Simulation summary

rhombohedral Mg-Rh compound MgRh5 (space group R32), biaxially strained by +2.4% in the (0001) plane by HSE12s => calculated energy gap 0.00 eV
3R-tantalum diselenide by HSE06+D3(BJ) => atomic volume 20.4 A^3/atom; vs experiment: TaSe2 (P63/mmc): volume = 21.75 Å³/atom (diffraction)
tetragonal Sr-Au-Ag compound Sr2AuAg (space group P4/mmm) by HISS => elastic stiffness coefficient c13 19.38 GPa, elastic stiffness coefficient c33 46.61 GPa, elastic stiffness coefficient c44 14.69 GPa, Hill-averaged Poisson ratio 0.280, polycrystalline P-wave velocity 2.765 km/s, polycrystalline transverse sound velocity 1.527 km/s
Mn6N (space group P-31m), +1.6% biaxial strain in the (0001) plane by DFT-r2SCAN => density of electronic states g(E) within roughly 0.2 eV on either side of the Fermi level 1.035 states/eV per atom, strain energy 7.973 meV/atom, half-trace of the in-plane stress tensor (compression negative) 7.830 GPa
ZrSi2C3 (space group Imm2) by PBE0-1/3 => minimum optical phonon frequency ω_min at the Γ point (imaginary modes negative) 178.2 cm⁻¹
orthorhombic W-Ti compound W2Ti (space group Cmmm) by DFT-PBEsol => EPC constant λ 0.606, electron MFP at 300 K 4.993 nm
4H-silicon carbide (space group P6_3mc), (10-10)-plane biaxial strain: +1%, cell clamped out of plane by HSE03 => calculated minimum direct band gap 4.118 eV; vs experiment: unstrained SiC (cubic, F-43m): smallest direct gap = 6.0 eV (300 K)
hexagonal Zr2N2Se (space group P6_3/mmc), (0001)-plane biaxial strain: +1%, cell clamped out of plane by DFT (LDA) => calculated minimum direct band gap 1.392 eV